First-principles data

At the r²SCAN level, a Li3MgZn(100) slab [Cmcm] shows a surface energy of 0.6 J/m2.

At the r²SCAN level, La3ZnSi3 [Cmcm] shows a volume of 24 Å³/atom.

At the HSE level, Mg3MoN4 [Pmn21] shows a theoretical least direct gap of 4.33 eV and a theoretical band gap with spin-orbit coupling of 4.24 eV.

At the r²SCAN level, Cu7Ag [Pmmm] shows a bulk modulus of 150 GPa.

According to r2SCAN+rVV10, RbAgHfTe3 [P21/m] has a lattice thermal conductivity in its best direction at 300 K by the Boltzmann equation in r2SCAN of 1.63 W/(m K).

At the r2SCAN+rVV10 level, BiIn3Te2 [I4/mmm] shows a formation energy of -0.3 eV/atom.

According to r²SCAN, Mn4Fe3Al [R-3m] has a magnetic moment of 1.6 μB/atom.

According to r²SCAN, YRhAl [Pnma] has a density of 6.35 g/cm³, an energy above competing phases of -37 meV/atom, a cohesive energy of 5.34 eV/atom and a states at Fermi level of 0.55 per eV per atom.

At the Eliashberg theory (on r2SCAN's linear response, with PBEsol's spin-orbit correction) level, CsIn3Pb [Cmcm] shows a Sommerfeld coefficient γ in r2SCAN, with any correction for spin-orbit coupling of 3.49 mJ/(mol K²), a superconducting temperature by anisotropic Eliashberg theory in r2SCAN, with any correction for spin-orbit coupling of 0.0 K, an electron-phonon coupling λ of 0.35, a superconducting temperature by isotropic Eliashberg theory of 0.0 K, a product of λ and the phonons' mean square energy in r2SCAN, with any correction for spin-orbit coupling of 24 meV² and a logarithmic mean energy of the phonons that couple in r2SCAN, with any correction for spin-orbit coupling of 6.1 meV.

At the rev-vdW-DF2 level, HfSe2S [P-1] shows a formation energy of -1.1 eV/atom.

At the r²SCAN level, Mg4TeSe3 [R3m] shows a magnetic moment of 0.0 μB/atom.

According to r²SCAN, CaMn2Al10 [Fmmm] has a bulk modulus of 84 GPa.

At the r2SCAN, for the best-conducting or the mean polarisation level, HoNiCu4 [P-6m2] (remark: above a zero of ε1 at 4.35 eV that is too damped to count) shows an energy of the lowest plasmon for the best-conducting or the mean polarisation of 12.92 eV.

At the r²SCAN level, Ti2CuAl5 [Pbam] shows a density of 4.10 g/cm³, an energy above competing phases of -35 meV/atom, a cohesive energy of 4.36 eV/atom and a states at Fermi level of 0.32 per eV per atom.

According to r2SCAN+rVV10, Hf2ZrN4 [Pnma] has a bulk modulus of 221 GPa.

At the GGA-PBEsol level, Ag2ZnSnTe4 [I-4] (temperature: 300) shows a share of the heat-carrying phonons' scattering that is by four-phonon collisions at 300 K by the Boltzmann equation in PBEsol of 26.1 % and a free path beyond which half of the heat is carried at 300 K by the Boltzmann equation in PBEsol of 115.1 nm.

According to r2SCAN with the gap of HSE06, with independent particles, BaSr4Ti5O15 [P4/mmm] has a highest principal long-wave refractive index of 2.24 and an energy of the single oscillator that stands for its dispersion of 7.2 eV.

According to r²SCAN, MgHg2Te3 [Cc] has a shear modulus of 14 GPa and a Young's modulus of 37 GPa.

At the r²SCAN level, the (001) surface of HoFe2Si2 [I4/mmm] shows a work function of 2.6 eV.

At the HSE level, spinel ZnGa2O4 [Fd-3m] (temperature: 300, grain: 20) shows a lattice thermal conductivity in its best direction at 300 K by the Boltzmann equation in HSE06 of 23.34 W/(m K), a mean lattice thermal conductivity with one isotope of each element at 300 K by the Boltzmann equation in HSE06 of 23.70 W/(m K), a share of the heat-carrying phonons' scattering that is by four-phonon collisions at 300 K by the Boltzmann equation in HSE06 of 4.0 %, a free path beyond which half of the heat is carried at 300 K by the Boltzmann equation in HSE06 of 182.5 nm, a lattice thermal conductivity along a at 300 K by the Boltzmann equation in HSE06 of 23.34 W/(m K) and a lattice thermal conductivity along b at 300 K by the Boltzmann equation in HSE06 of 23.34 W/(m K). As measured, it has a thermal conductivity of 22.9 W/(m K) (single crystal, 295 K, 2-omega method).

At the HSE06, of the electrons alone, at long wavelengths level, In2AsP [P-4m2] shows a birefringence of 0.006 and a refractive index of 3.219.

According to r²SCAN, CsZnP [P63/mmc] has a density of 4.48 g/cm³, an energy above competing phases of -69 meV/atom and a cohesive energy of 2.38 eV/atom.

At the GGA-PBEsol level, Nb2Se [C2/m] shows a magnetic moment of 0.0 μB/atom.

According to r2SCAN+rVV10, SrPtIn [Pnma] has a bulk modulus of 74 GPa.

At the r²SCAN level, Sc2AsS [R-3m] (wavelength: 633, thickness: 10) shows a yellowness b* of -4, a chroma C* of 5, a share of sunlight that a flat surface absorbs of 55 %, a transmittance of daylight through a film 10 nm thick of 53 %, a width of the hyperbolic range of photon energy of 0.00 eV and a contrast of the reflectance between polarisations at 633 nm of 1 points.

According to r2SCAN+U, Ag2CuFeO4 [P2/m] has a density of 6.86 g/cm³ and an energy above competing phases of 8 meV/atom.

According to r²SCAN, Mn4GaAl5 [P4/mmm] has a magnetic moment of 0.0 μB/atom.

According to r²SCAN, TaIr [Pmma] has a magnetic moment of 0.0 μB/atom.

At the r2SCAN+U level, a Mg2VO3(10-12) slab [P-3m1] shows a surface energy of 1.2 J/m2.

At the r²SCAN level, the (10-2) surface of RbNaCd3O4 [Cm] (remark: may be polar) shows a surface energy of 0.6 J/m2.

At the r²SCAN level, Hf4SiN3 [P6_3/mmc] shows a formation energy of -1.5 eV/atom.

At the r2SCAN, with independent particles level, La3ZrO [Pm-3m] shows a film's extinction coefficient k at 193 nm of 1.32 and a film's refractive index n at 193 nm of 0.92.